First-principles data

Task: estimate the hybrid DFT (HSE06) result for Ca2Sn3O8 (C2/m, #12).
Answer: volume 13.8 Å³/atom

Task: estimate the r2SCAN+rVV10 result for Ba2Ag2Se3 (C2/m, #12).
Answer: volume 27.8 Å³/atom

Task: estimate the DFT (r2SCAN) result for ScHf2Sb (Cmcm, #63).
Answer: volume 23.0 Å³/atom

Q: What does r2SCAN+U give for GdMoO4Cl (C2/m, #12)?
A: The volume is 17.8 Å³/atom.

Q: What does r2SCAN+rVV10 give for rock salt SrTe?
A: The volume is 37.0 Å³/atom.

Task: estimate the r2SCAN+rVV10 result for Be2Ge2As3P (C2, #5).
Answer: volume 19.0 Å³/atom

Q: What does PBE0 give for CsMgPdF5 (Imma)?
A: The volume is 16.6 Å³/atom.

Q: What does DFT (r2SCAN) give for pyrite-type RhSe2 (Pa-3, #205)?
A: The volume is 18.4 Å³/atom.
Measurements on RhSe2 (Pa-3) find a volume of 17.84 Å³/atom (diffraction).

Task: estimate the DFT (r2SCAN) result for Sr2Zn3 (Cmcm, #63).
Answer: volume 27.6 Å³/atom

Q: What does hybrid DFT (HSE06) give for pyrite-type SnO2 (Pa-3, #205)?
A: The volume is 11.0 Å³/atom.
When SnO2 (P42/mnm) is measured, the volume is 11.92 Å³/atom (diffraction).

Q: What does DFT (r2SCAN) give for K2Mg2Si2O7 (P-31m, #162)?
A: The volume is 11.3 Å³/atom.

Task: estimate the DFT (r2SCAN) result for TiMo4 (R-3m, #166).
Answer: volume 15.6 Å³/atom